{"compound": "CuHg(SeO3)2", "space_group": "P21/c", "method": "r2SCAN0", "computed band gap [eV]": 5.15}
{"compound": "α-dysprosium", "method": "optB86b-vdW", "speed of sound for longitudinal waves [km/s]": 2.94, "shear wave velocity [km/s]": 1.70, "Debye temperature (ΘD) [K]": 180, "experimental value": "longitudinal speed of sound = 2960 m/s (hcp, 293 K), transverse speed of sound = 1720 m/s, Debye temperature = 186 K"}
{"compound": "rhombohedral titanous fluoride", "space_group": "R-3c", "method": "r2SCAN+D3", "lattice constant a [angstrom]": 5.118, "c-axis lattice parameter [angstrom]": 13.951, "experimental value": "a = 5.426, c = 13.634 Å (VF3 type)"}
{"compound": "PdCrO2", "space_group": "R-3m", "method": "rev-vdW-DF2, Reuss's bound, as under hydrostatic pressure", "K0 [GPa]": 159}
{"compound": "sulvanite VCu3S4", "method": "HSE06+D3", "highest zone-centre mode frequency (LO/TO splitting included) [cm-1]": 478}
{"compound": "elpasolite caesium sodium bismuth chloride", "method": "HSE06", "formation energy per atom [eV per atom]": -1.71}
{"compound": "L12 Ni3Fe", "method": "vdW-DF2", "C33 [GPa]": 220, "C44 [GPa]": 91.3, "C66 [GPa]": 91.3, "experimental value": "C44 = 124 GPa (298 K)"}
{"compound": "AlB2-type tantalum diboride", "space_group": "P6/mmm", "method": "vdW-DF3-opt2", "K0 [GPa]": 311, "experimental value": "bulk modulus = 336.3 GPa (AlB2-type hexagonal, powder, equation of state from high-pressure X-ray diffraction)"}
{"compound": "chalcopyrite AISe", "method": "vdW-DF3-opt2", "cell volume per atom [Å3/atom]": 28.1, "experimental value": "volume = 27.00 Å³/atom (diffraction)"}
{"compound": "KTA (KTA)", "method": "r2SCAN+D3", "formation energy per atom [eV per atom]": -2.37}
{"compound": "RbSn2Br5", "space_group": "I4/mcm", "system": "on the r2SCAN+rVV10 structure", "method": "G₀W₀@PBE", "computed lowest direct bandgap [eV]": 4.00, "experimental value": "band gap = 3.08 eV (powder, diffuse reflectance)"}
{"compound": "LuNi2B2C (lutetium nickel borocarbide)", "space_group": "I4/mmm", "method": "rev-vdW-DF2", "C33 [GPa]": 313, "C44 [GPa]": 56.9, "C66 [GPa]": 145, "experimental value": "C33 = 306.8 GPa (77 K, ultrasonic phase method), C44 = 59.7 GPa (77 K, ultrasonic phase method), C66 = 157.1 GPa (77 K, ultrasonic phase method)"}